{"formula": "β-Eu2SiO4", "case": "temperature: 300", "xc": "Boltzmann equation in r2SCAN", "mean relative phonon linewidth at 300 K (r2SCAN) [%]": 3.4, "coherence fraction κC/(κP + κC) at 300 K from r2SCAN BTE calculations [%]": 18.00}
{"formula": "ScMg3P3", "sg": "R3m, no. 160", "xc": "DFT-HSE06", "formation enthalpy [eV atom⁻¹]": -0.9}
{"formula": "NaPa3O8", "sg": "Pm-3m, no. 221", "xc": "DFT-HSE06", "net magnetic moment μ [μB/atom]": 0.0}
{"formula": "TiPoTe", "sg": "P3m1, no. 156", "xc": "r2SCAN+rVV10", "theoretical density [g/cm3]": 7.42, "crystal binding energy relative to isolated atoms [eV atom⁻¹]": 3.98, "electronic density of states at the Fermi level N(EF) [per eV per atom]": 0.46}
{"formula": "LN-type ZnSnO3 (01-12)", "xc": "DFT-r2SCAN", "remark": "may be polar", "surface energy γ [J m⁻²]": 1.6}
{"formula": "Li2Sn2Te3", "sg": "R-3m, no. 166", "xc": "DFT-HSE06", "calculated band-gap energy [eV]": 1.0}
{"formula": "alpha-WSi2", "xc": "r2SCAN, at 300 K with vibrations", "vibrationally corrected r²SCAN volume at 300 K [A^3/atom]": 13.52, "experiment": "volume = 13.48 Å³/atom (diffraction)"}
{"formula": "Bi2GeSe4", "sg": "Cm", "xc": "r2SCAN+D4", "theoretical density [g/cm3]": 6.97, "signed distance to the hull of all other phases (positive above) [meV per atom]": 27}